compound; space group; case; method; remark; result; measured
CsC; Pnma; P substituting for C (6-fold site), 1 in 16; BLYP; doubtful: it includes the strain energy of another functional's geometry; energy of substitution 0.62 eV; -
cubic Fe2Rh6B; Fm-3m, no. 225; -; PBEsol; -; lattice parameter a 7.731 angstrom; -
CsRu2As2; I4/mmm; neutral Ru-on-As antisite, 25-atom cell; PBEsol; -; DOS within ~0.4 eV of E_F 0.683 states/eV per atom; -
orthorhombic Ga3AlN4; Fmm2, no. 42; neutral point defect V(N) (site 1 of 4), supercell size: 32 atoms; HSE06; -; "computed largest energy gap near the Fermi level 2.141 eV; computed HOMO-LUMO gap 0.703 eV; net μ_spin per cell 1 Bohr magnetons; largest atomic spin magnetic moment 0.095 Bohr magnetons"; Ga3AlN4 (alloy, P63mc): band gap 3.95 eV (film, 106 nm, 300 K, spectroscopic ellipsometry)
trigonal Sc3RuGa2Al3; P31m, no. 157; neutral point defect Ru(i), 27-atom supercell, referenced to the pure elements; HSE06; doubtful: it includes the strain energy of another functional's geometry; defect formation enthalpy ΔH_f 1.81 eV; -
tetragonal RuCo2Cu; P4/mmm, no. 123; neutral point defect V(Co), supercell size: 32 atoms; r2SCAN; -; "DOS within ~0.4 eV of E_F 0.569 states/eV per atom; spin polarisation of the electronic states near the Fermi level -23.48 %; net μ_spin per cell 44.47 Bohr magnetons; largest atomic spin magnetic moment 2.159 Bohr magnetons"; -
monoclinic BeTlCl3; C2/m, no. 12; (1 1 0) surface plane, 20.4 Å thick film; PBEsol; -; E_surf 0.10 J/m²; -
tetragonal HfIrCoAl; I-4m2, no. 119; -; r2SCAN; -; "DOS within ~0.4 eV of E_F 0.246 states/eV per atom; spin polarisation of the electronic states near the Fermi level 93.83 %; G_VRH 91.81 GPa; aggregate Young's modulus Y (VRH) 238.5 GPa; stiffness matrix element C11 333.4 GPa; stiffness matrix element C12 105.6 GPa"; -